According to PBE, CsCoCl3 (P63/mmc) has a V/N of 28 Å^3/atom. In the lab, it shows a volume of 27.09 Å³/atom (diffraction).
According to PBE, Mo4GaTe8 (F-43m) (+1% biaxial strain in the (001) plane) has a largest atomic spin magnetic moment of 0.193 μB, an energy difference ΔE with respect to the unstrained lattice of 1.619 meV atom⁻¹ and an avg. in-plane stress (+ = tension) of 1.109 GPa.